DFT results

Formula & Symmetry & Case & Functional & Remark & Result & experimental value \\
\hline
Cd$_3$SeTe$_2$(010) surface & Imm2 & 20.2 Å film & LAK & - & calculated E$_g$ (direct) 1.483 eV & - \\
Pt$_2$Ni$_3$(100) surface & C2/m & 11.2 Å film & PBEsol & doubtful: it includes the strain energy of another functional's geometry & γ$_{surf}$ 2.83 J/m^2 & - \\
W$_3$TeSe$_5$ & - & freestanding sheet & PBEsol & doubtful & valence band maximum below the vacuum level 4.89 eV & - \\
Sr$_2$H$_3$NO$_6$ & P$\bar{6}$2m & - & r2SCAN & - & volume 11.2 Å³ per atom & volume 11.20 Å³/atom (293 K, diffraction) \\
TiTaSi4 & C2 & W substituting for Ta, 1 in 5 & PBE & doubtful: it includes the strain energy of another functional's geometry & energy of substitution 1.24 eV & - \\
Ge$_3$Si$_7$ & R3m & neutral Ge vacancy (VGe) (site 3 of 3), 30-atom cell & PBEsol & - & calculated energy gap between occupied and unoccupied states 0.000 eV & - \\
Cu3Au-type Pt$_3$Mn(111) surface & - & 9.1 Å film & r2SCAN & - & magnetization M 1.20 Bohr magnetons per atom & - \\
In$_4$AlAs$_5$(11$\bar{2}$0) surface & R3m & 4.2 Å film & PBEsol & - & conduction band minimum below the vacuum level 3.66 eV & - \\
HfZrO$_4$(010) surface & Pc & 10.5 Å film & PBEsol & doubtful: the cells may differ in a second way, such as a distortion that only some of them made, so their differences needn't come from the stated change & valence band maximum below the vacuum level 7.24 eV & - \\
GaAlAsSb(11$\bar{2}$0) surface & R3m & 6.2 Å film & LDA & - & valence band maximum below the vacuum level 5.04 eV & - \\
CdHgSTe(11$\bar{2}$0) surface & P3m1 & 8.7 Å film & HSE06 & - & valence band maximum below the vacuum level 5.93 eV & - \\
ordered GeS$_{0.25}$Te$_{0.25}$Se$_{0.5}$ & - & isolated sheet & PBEsol & - & mixing enthalpy ΔH$_{mix}$ with respect to Ge$_4$SSe$_3$ and Ge$_4$STe$_3$ in the same 2D structure 12.64 meV atom⁻¹ & - \\
CrSiTe$_3$ & R$\bar{3}$ & - & HSE06 & - & largest local spin magnetic moment μ$_{spin}$ 3.483 Bohr magnetons & ordered moment 2.86 μB (layered rhombohedral, single crystal, for Cr, 2 K, dc magnetization) \\
AuCuAl4 & I422 & neutral Cu-on-Au antisite, 24-atom cell & PBE & - & D(E) averaged from about 0.4 eV below to about 0.4 eV above E$_F$ 0.335 states/eV per atom & - \\
WC-type NbN(11$\bar{2}$0) surface & - & 7.4 Å film & PBE & - & mean nearest-neighbour distance 2.144 angstrom; separation of the film's two opposite outermost atomic planes 5.721 angstrom; minimum atomic pair distance r$_{min}$ 2.052 angstrom & - \\
MnFe$_2$Co$_2$(001) surface & Immm & 12.3 Å film & r2SCAN+rVV10 & - & D(E) averaged from about 0.2 eV below to about 0.2 eV above E$_F$ 0.774 states/eV per atom; spin polarization P close to the Fermi level -51.96 %; largest local spin magnetic moment μ$_{spin}$ 3.118 Bohr magnetons & - \\